Calculated properties

Calculations on the tungsten molybdenum oxide W2MoO9 [Cmmm, #65] (-0.8% (001) biaxial strain) with PW91 yield an atomic volume of 15.1 A^3/atom.
With PBEsol, we obtain for the lithium iron cobalt sulfide Li4Fe3CoS8 [R-3m, #166] an atomic volume of 14.0 A^3/atom.
Calculations on AlCd2 intermetallic [I4/mmm, #139] (at the lattice parameters of AlAu2) with PBE+SOC yield a near-Fermi-level density of states (DOS, window half-width ≈ 0.2 eV) of 0.376 states/eV per atom.
Calculations on caesium lead chloride [Amm2, #38] with PBE (remark: doubtful: it includes the strain energy of another functional's geometry) yield an E_f of -1.57 eV per atom.
Calculations on Cd6Se5Te [P3m1, #156] with r2SCAN yield an E_f of -0.72 eV per atom.
Calculations on TiSSe [P3m1, #156] with PBE+D3(BJ) yield an atomic volume of 19.4 A^3/atom.
Calculations on titanium disulphide [P-3m1, #164] (uniaxial strain ε = -1.2% along [1-100]) with GFN1-xTB (tight binding) (remark: doubtful: it relaxed to a cell whose proportions differ from the given one's by over 8%; without LO-TO splitting) yield a highest Γ-point phonon frequency of 313 1/cm.
With PBEsol, we obtain for the scandium aluminum nitride ScAlN2 [P3m1, #156] (at the lattice parameters of InAlN2) a GH of 67.37 GPa, a Young's modulus (Voigt–Reuss–Hill average) of 173.8 GPa, an elastic modulus C11 of 247.8 GPa, an elastic modulus C12 of 88.26 GPa and an elastic modulus C13 of 85.56 GPa.
With PBE+D3(BJ), we obtain for SnSi3C2Ge2 [Cmm2, #35] (remark: doubtful: it includes the strain energy of another functional's geometry) an E_f of 0.33 eV per atom.
Calculations on Ge4S2SeTe [Pm] with rev-vdW-DF2 yield a minimum distance from Ge to its nearest neighbors of 2.435 Å and a longest Ge–neighbour distance in the first coordination sphere of 2.806 Å.
Calculations on Pt8GeSi7 [Pm] with PBE (remark: doubtful: it includes the strain energy of another functional's geometry) yield an E_f of -0.59 eV per atom.
Calculations on Li2AgSbO4 [P-6m2, #187] with PBEsol yield an atomic volume of 12.8 A^3/atom.
Calculations on ZrWO5 [Pmm2] (at 20 GPa) with PET-MAD-S 1.6 (machine-learned potential) yield an atomic volume of 11.7 A^3/atom.
Calculations on the magnesium manganese telluride MgMn3Te4 [P-4m2, #115] with SevenNet-0 (machine-learned potential) yield an atomic volume of 32.9 A^3/atom.
With revTPSS, we obtain for zinc blende copper monochloride an atomic volume of 19.5 A^3/atom. Experiment gives it a volume of 19.90 Å³/atom (diffraction).
Calculations on the tantalum platinum sulfide TaPtS4 [P2/m, #10] (pressure: 0.5 GPa) with PBE+D3(BJ) yield a near-Fermi-level density of states (DOS, window half-width ≈ 0.2 eV) of 0.577 states/eV per atom.